Na4AgAlTe4 (space group Pbca)
functional: DFT-HSE06
calculated band gap: 2.60 eV

Cd2Sc3SbS8 (space group R-3m)
functional: DFT-HSE06
calculated band gap: 1.00 eV

Ba3Zr2O7 (space group I4/mmm)
functional: DFT-HSE06
calculated band gap: 4.68 eV

β-Si3N4 (space group P63/m)
functional: DFT-HSE06
calculated band gap: 5.77 eV
measured: Si3N4 (amorphous): band gap 5.0 eV (298 K)

SiS2 (space group P-4m2)
functional: r2SCAN+rVV10
calculated band gap: 1.95 eV

NaInTe2 (space group I4/mcm)
functional: GW (G0W0 from r2SCAN)
calculated band gap: 1.68 eV

cubic BAs
functional: evGW0
calculated band gap: 2.09 eV
measured: band gap 1.82 eV (cubic (zinc blende), single crystal, 300 K, UV-visible absorption)

2H-MoTe2 (space group P63/mmc)
functional: DD-RSH-CAM with spin-orbit coupling
calculated band gap: 1.09 eV
measured: band gap 1.0 eV (2H)

As2Te2S (space group R-3m)
functional: HSE06+D3
calculated band gap: 0.83 eV

Rb2W3Mo3Te3Se3 (space group P-6)
functional: G0W0 with spin-orbit coupling
calculated band gap: 0.53 eV

BeAl2Se4 (space group P-42m)
functional: DFT-HSE06
calculated band gap: 3.28 eV

Ca3Mg2O2N2 (space group R-3m)
functional: DFT-HSE06
calculated band gap: 3.76 eV

ordered BeSe0.8S0.2 (space group I-4m2)
functional: DFT-HSE06
calculated band gap: 3.49 eV

AlS (space group P63/mmc)
functional: DFT-HSE06
calculated band gap: 2.32 eV

Zn5BeSe4Br4 (space group P222)
functional: DFT-HSE06
calculated band gap: 2.87 eV

PdSiS (space group P213)
functional: DFT-HSE06
calculated band gap: 1.00 eV

Ba3Al2Bi4 (space group C2/c)
functional: DFT-HSE06
calculated band gap: 0.80 eV

MgTe (space group F-43m)
functional: G0W0 with spin-orbit coupling
calculated band gap: 3.93 eV
measured: band gap 3.5 eV (quoted in the Experimental column of Table 1)

Ba3IrN3 (space group P63/m)
functional: DFT-HSE06
calculated band gap: 0.00 eV

CaGa2O4 (space group Pna21)
functional: DFT-HSE06
calculated band gap: 4.87 eV

Sc3TaO7 (space group Cm)
functional: DFT-HSE06
calculated band gap: 5.24 eV

CaRe2N4 (space group Pnnm)
functional: DFT-HSE06
calculated band gap: 0.66 eV

InPS4 (space group I-4)
functional: DD-r2SCANH with spin-orbit coupling
calculated band gap: 4.03 eV
measured: band gap 3.44 eV

delafossite AgScO2 (space group R-3m)
functional: r2SCANh
calculated band gap: 3.32 eV
measured: optical gap 3.8 eV (powder, diffuse reflectance)